Computed values

With DFT (r2SCAN), we obtain for Ba4PoTe3 (Pm-3m, cubic) (+1.6% (001) biaxial strain) an elastic strain energy of 5.229 meV/atom and an avg. in-plane stress (+ = tension) of 1.118 GPa. With DFT (PBEsol), we obtain for CoCu5 (P4/mmm) (+1.5% uniaxial strain along [001]) a mean atomic volume of 11.2 Å³/atom. With DFT (LDA), we obtain for the sodium zinc aluminum sulfide NaZn2AlS4 (I-42m, tetragonal) (remark: doubtful: it includes the strain energy of another functional's geometry) a ΔH_f of -1.04 eV atom⁻¹. With DFT (r2SCAN), we obtain for Fe4Cu5 intermetallic (I4/mmm, tetragonal) a DOS near E_F (about ±0.2 eV) of 0.555 states/eV per atom, a spin polarization near E_F of -55.74 %, a G_Hill of 47.02 GPa, an aggregate Young's modulus Y (VRH) of 128.1 GPa, an elastic modulus C11 of 220.6 GPa and an elastic modulus C12 of 103.5 GPa. With rVV10, we obtain for HfSnSe3Te (P3m1, trigonal) a lowest Γ-point phonon frequency excluding acoustic modes (imaginary reported as negative) of 21.04 cm-1. Calculations on W2IrRh intermetallic (Pmm2, orthorhombic) with DFT (r2SCAN) yield an electrical resistivity at 300 K of 13.0 μΩ·cm. With HSEsol, we obtain for Sr4GeSe5 (I4) a lowest Γ-point phonon frequency excluding acoustic modes (imaginary reported as negative) of 30.24 cm-1. Calculations on the cobalt silver telluride CoAgTe4 (P2/m, monoclinic) with SevenNet-0 (machine-learned potential) yield a max. Γ phonon freq. (computed cell) of 189.8 cm-1. With SCAN, we obtain for ordered HfIn0.5Al0.5 (I-4m2, tetragonal) a DOS near E_F (about ±0.2 eV) of 0.390 states/eV per atom and a Fermi velocity averaged over the Fermi surface of 3.724 10⁵ m/s. With hybrid DFT (HSE06), we obtain for Cu4Zn2SiGeS8 (Pm, monoclinic) a theoretical bandgap energy of 2.13 eV. Calculations on AlInWO6 (P312) (+1% biaxial strain in the (10-10) plane) with DFT (r2SCAN) (remark: without LO-TO splitting) yield a maximum zone-center phonon frequency (no LO-TO splitting) of 836 cm-1. With AM05, we obtain for Cs2SnCl5I (I4mm, tetragonal) a mean atomic volume of 35.4 Å³/atom. Calculations on NbIr2 intermetallic (Cmcm, orthorhombic) with DFT (LDA) (remark: doubtful: it includes the strain energy of another functional's geometry) yield a ΔH_f of -0.46 eV atom⁻¹. Calculations on Sc3SiO (Pm-3m, cubic) with hybrid DFT (HSE06) yield a theoretical bandgap energy of 0.00 eV. Calculations on MgZn3Ge2O8 (R-3m) with WC yield a directionally averaged hole effective mass (harmonic mean) of 1.196 m_e and an E_mix (ref. Mg2GeO4 and Zn2GeO4, both Fd-3m) of -7.166 meV/atom. With DFT (PBEsol), we obtain for TiTaPdAl3 intermetallic (Amm2, orthorhombic) a DOS near E_F (about ±0.2 eV) of 0.461 states/eV per atom, a G_Hill of 65.42 GPa, an aggregate Young's modulus Y (VRH) of 171.2 GPa, an unscreened plasma energy averaged over polarisation directions of 3.443 eV, a (ρλ)_avg over directions of 17.35 10⁻¹⁶ Ω m² and a polycrystalline Poisson's ratio ν (Hill average) of 0.309. Calculations on VPd3Cu2 intermetallic (P4/mmm, tetragonal) with hybrid DFT (HSE06) yield a ΔH_f of -0.22 eV atom⁻¹. Calculations on VNi2Si2 (I4/mmm) with DFT (r2SCAN) yield a DOS near E_F (about ±0.2 eV) of 0.315 states/eV per atom, a spin polarization near E_F of -55.33 % and a maximum spin magnetic moment on a single atom of 1.089 μ_B. Calculations on alpha-cristobalite SiO2 (+1% (001) biaxial strain) with hybrid DFT (HSE06) yield a mean atomic volume of 15.6 Å³/atom. Measurements on unstrained SiO2 (P41212) find a volume of 14.36 Å³/atom (301 K, diffraction). With MEAM (force field), we obtain for MnFe intermetallic (Pmmn, orthorhombic) a mean atomic volume of 12.1 Å³/atom. With HSE12, we obtain for CaRu2S4O2 (C2, monoclinic) a theoretical bandgap energy of 0.00 eV. With DFT (r2SCAN), we obtain for B2 NiMn (Pm-3m) (+3% uniaxial strain along [111]) a DOS near E_F (about ±0.2 eV) of 0.520 states/eV per atom, a Fermi velocity averaged over the Fermi surface of 4.259 10⁵ m/s, a spin polarization near E_F of -38.48 %, a maximum spin magnetic moment on a single atom of 3.896 μ_B, an elastic strain energy of 9.798 meV/atom and a uniaxial stress σ (positive in tension) of 8.106 GPa. Calculations on Zr3CuZn2 (P4/mmm) with DFT (PBEsol) (remark: without LO-TO splitting) yield a maximum zone-center phonon frequency (no LO-TO splitting) of 194 cm-1. Calculations on the vanadium indium fluoride VInF3 (Pm-3m, cubic) (-3% biaxial (111) strain at constant perpendicular cell length) with PBE0 yield a max. Γ phonon freq. (computed cell) of 538.6 cm-1, a maximum spin magnetic moment on a single atom of 2.409 μ_B, an elastic strain energy of 14.46 meV/atom and an avg. in-plane stress (+ = tension) of -5.561 GPa.